Q: What does r²SCAN+rVV10 give for Rb<sub>2</sub>ZnGeSe<sub>4</sub> (space group I-42m)?
A: The ΔE<sub>f</sub> is -1.0 eV/atom.

Q: What does r²SCAN give for Lu<sub>2</sub>CuAu (space group Fm-3m) (remark: without LO-TO splitting)?
A: The highest-frequency Γ mode without LO–TO splitting is 123 cm-1.

Q: What does HSE06 give for Ga3Bi3Te4Se2 (space group P-1)?
A: The theoretical VBM–CBM gap is 0.3 eV.

Q: What does PET-MAD-S 1.6 (machine-learned potential) give for Cs<sub>2</sub>LiRhF<sub>6</sub> (space group P-3m1)?
A: The elastic stiffness c44 is 6.93 GPa, the Hill-averaged Poisson ratio is 0.304, the longitudinal sound velocity v<sub>l</sub> (polycrystalline) is 3.022 km s⁻¹, the polycrystalline shear wave velocity is 1.603 km s⁻¹ and the Debye temperature from elastic constants is 206.7 K.

Q: What does r²SCAN+SOC give for MgZr<sub>3</sub>N (space group Pmmm)?
A: The V/N is 19 Å^3/atom.

Q: What does r²SCAN give for AgGeSb (space group F-43m)?
A: The electronic DOS in a window of about ±0.2 eV centered on the Fermi energy is 0.215 states/eV per atom and the mean Fermi speed is 5.654 10⁵ m/s.

Q: What does rVV10 give for ordered Ta<sub>0.75</sub>Nb<sub>0.25</sub>Te<sub>2</sub> (space group R-3m)?
A: The electronic DOS in a window of about ±0.4 eV centered on the Fermi energy is 0.619 states/eV per atom, the isotropic shear modulus μ (Hill approximation) is 19.74 GPa, the modulus of elasticity (Hill average) is 49.80 GPa, the elastic stiffness c11 is 87.44 GPa, the elastic stiffness c12 is 19.53 GPa and the elastic stiffness c13 is 14.66 GPa.

Q: What does r²SCAN+SOC give for NbWSi (space group Fmmm)?
A: The ΔE<sub>f</sub> is -0.4 eV/atom.

Q: What does PBEsol+D3(BJ) give for potassium bismuth disulfide (space group R3m)?
A: The V/N is 26 Å^3/atom.
Measurements on KBiS2 (R-3m) find a volume of 27.18 Å³/atom (293 K, diffraction).

Task: estimate the AM05 result for BaPdCuGa (space group R3m) (-3% biaxial strain in the (0001) plane).
Answer: electronic DOS in a window of about ±0.2 eV centered on the Fermi energy 0.625 states/eV per atom, mean Fermi speed 5.132 10⁵ m/s and average of the two in-plane principal stresses (tension taken as positive) -4.496 GPa

Q: What does AM05 give for LuRh<sub>2</sub>PtB (space group P4/mmm) (remark: without LO-TO splitting)?
A: The highest-frequency Γ mode without LO–TO splitting is 619 cm-1.

Task: estimate the SevenNet-l3i5 (machine-learned potential) result for L12 CrNi<sub>3</sub>.
Answer: V/N 11 Å^3/atom

Task: estimate the optB88-vdW result for YGa (space group Cmcm) (remark: doubtful: it includes the strain energy of another functional's geometry).
Answer: ΔE<sub>f</sub> -0.7 eV/atom
As measured, it has a formation enthalpy of -140 kJ/mol (powder, high-temperature direct synthesis calorimetry).

Q: What does r²SCAN give for ordered CdS<sub>0.75</sub>Se<sub>0.125</sub>Te<sub>0.125</sub> (space group R3m) ([0001] axis strained uniaxially by +2%)?
A: The strain energy is 2.194 meV/atom and the axial stress under uniaxial loading (tensile positive) is 1.325 GPa.

Task: estimate the PET-OMat-S (machine-learned potential) result for GaSc2BP4 (space group Pm) (remark: without LO-TO splitting).
Answer: highest-frequency Γ mode without LO–TO splitting 599 cm-1

Q: What does HSE06@PBE give for rock-salt baria?
A: The theoretical direct band gap is 3.332 eV.
In experiments on BaO (Fm-3m), the smallest direct gap is 3.98 eV (NaCl type, single crystal, 2 K, direct gap at X point).